First-principles data

Cu2InAlO4 (P-3m1) | PBE | calculated E_g 0.6 eV
spinel Hf3N4 | GLLB-SC | calculated E_g 2.5 eV [experiment: Hf3N4 (I-43d): band gap 2.05 eV (soft X-ray absorption and emission spectroscopy)]
Mg2GeZnO4 (Amm2), on the lattice of Mg2CdZnO4 | r2SCAN | calculated E_g 1.5 eV
ordered Ge0.375Si0.625 (Cm, no. 8), at 8 GPa | r2SCAN | calculated E_g 0.4 eV
ordered BaZr0.5Ti0.5O3 (P4mm, no. 99), +1.5% (001) biaxial strain | B3LYP | calculated E_g 4.2 eV [experiment: unstrained BaZr0.5Ti0.5O3 (alloy, Pm-3m): band gap 3.3 eV (diffuse reflectance)]
cristobalite-type BAsO4 (I-4) | HSE03 | calculated E_g 6.2 eV
ordered In0.5Sc0.5Y2N3 (P-6m2, no. 187) | MS2 | calculated E_g 1.1 eV
wurtzite InP | HSE06 | calculated E_g 1.3 eV [experiment: InP (P63mc): band gap 1.42 eV (nanostructure, 300 K, photoluminescence)]
Ba6AgIn (P-6m2, no. 187) | r2SCAN | calculated E_g 0.0 eV
Ni3Ag3Sn2 (P4mm, no. 99), [110], [001] shear strain component = +4.5% | vdW-DF-cx | calculated E_g 0.0 eV
WSnHfSe6 (P3m1) | HSE06 | calculated E_g 0.0 eV
WSTe (P-6m2, no. 187), +3.6% strain applied along the [11-20] axis | PBE+D3(BJ) | calculated E_g 0.0 eV
CuNiMn4O8 (F-43m, no. 216) | PBE | calculated E_g 0.0 eV
AgAlGe2O6 (R-3, no. 148) | PBEsol | calculated E_g 1.9 eV
Li7SbO6 (R3), +3.6% shear strain between [1-100] and [11-20] | HSE06@PBE | calculated E_g 5.5 eV
rutile TiO2 (P42/mnm, no. 136), [001], [100] shear strain component = +3% | GFN1-xTB (tight binding) | calculated E_g 1.5 eV [experiment: unstrained TiO2 (rutile, P42/mnm): band gap 3.0 eV]
Sc2O3 (R-3, no. 148) | PBEsol | calculated E_g 4.1 eV [experiment: Sc2O3 (cubic, Ia-3): band gap 6.0 eV]
ordered Sn0.75Ge0.25O (Cm, no. 8) | PBEsol (remark: doubtful: the cell's symmetry or starting geometry may have kept it from a lower structure) | calculated E_g 1.3 eV
ordered In0.5Al0.5As0.25Sb0.75 (Pmm2, no. 25), ε_biax = +1.6% in the (100) plane, all other strains zero | HSE06 | calculated E_g 0.7 eV
Sc2AlN3 (P-3m1, no. 164), [0001] axis strained by +1.6%, remaining dimensions unchanged | r2SCAN | calculated E_g 0.8 eV
CdZn2S3 (P3m1, no. 156), +1.2% (0001) biaxial strain | PBE0 | calculated E_g 3.1 eV
Zr2SnO3 (P-6m2, no. 187), keeping the Zr2PbO3 lattice | PBEsol | calculated E_g 0.0 eV
ordered In0.2Ga0.4Al0.4As (I-4m2, no. 119), +2% (001) biaxial strain | revPBE | calculated E_g 0.2 eV
A-type Y2O3 (P-3m1, no. 164) | HSE06@PBE | calculated E_g 6.0 eV [experiment: Y2O3 (cubic, Ia-3): band gap 5.6 eV]